Within HSE06, beta-LaSc3(BO3)4 (R32) is found to have a computed band gap of 6.38 eV.
Within DD-r2SCANH with spin-orbit coupling, tetragonal RaTe₃O₈ (P4₂/m) is found to have a computed band gap of 4.28 eV.
LiSrIn4 (Immm) was studied in r2SCAN, where its computed band gap equals 0.00 eV.
CaMg2NiGe3 (C2/m) was studied in r2SCAN, where its computed band gap equals 0.00 eV.
Within HSE06, rhombohedral InPrTe₂ (R-3m) (remark: 4f levels left out) is found to have a computed band gap of 0.14 eV.
tetragonal Ca₄Te₃S (P-4m2) was studied in DD-RSH-CAM with spin-orbit coupling, where its computed band gap equals 4.10 eV.
Experimentally, AlAgO2 (Pna21) has a band gap of 2.95 eV (powder). 2H-AlAgO₂ was studied in TASK, where its computed band gap equals 2.42 eV.
tetragonal Ga₄SiSb₂Se (I-42m) was studied in HSE06, where its computed band gap equals 0.84 eV.
Within vdW-DF-cx, hexagonal Ca₅Si₇ (P-62m) is found to have a computed band gap of 0.00 eV.
Within r2SCAN, orthorhombic AlPtCo (Cmcm) is found to have a computed band gap of 0.00 eV.
monoclinic GaMg₂PN₄ (Pc) was studied in HSE06, where its computed band gap equals 4.88 eV.
Within HSE06, rhombohedral MgBi₂Se₄ (R-3m) is found to have a computed band gap of 1.20 eV.
orthorhombic VTaO₅ (Pnma) was studied in HSE06, where its computed band gap equals 3.55 eV.
As measured, ZnMoO4 (P2/c) has an optical gap of 3.17 eV (at an unstated temperature, by optical absorption, on a powder of microcrystals). ZnMoO4 (P2/c) was studied in r2SCANh, where its computed band gap equals 3.40 eV.
In experiments on GaFeO3 (Pna21), the band gap is 2.2 eV (orthorhombic Pna21, powder, 300 K, UV-vis diffuse reflectance). orthorhombic GaFeO₃ was studied in r2SCAN+U, where its computed band gap equals 2.61 eV.
In the lab, Li2CO3 (C2/c) shows an optical gap of 7.5 eV (roughly, between 7.1 and 7.6 eV by the onset's assumed shape, at 295 K, by reflection electron energy loss spectroscopy). Within HSE06, monoclinic Li₂CO₃ is found to have a computed band gap of 7.28 eV.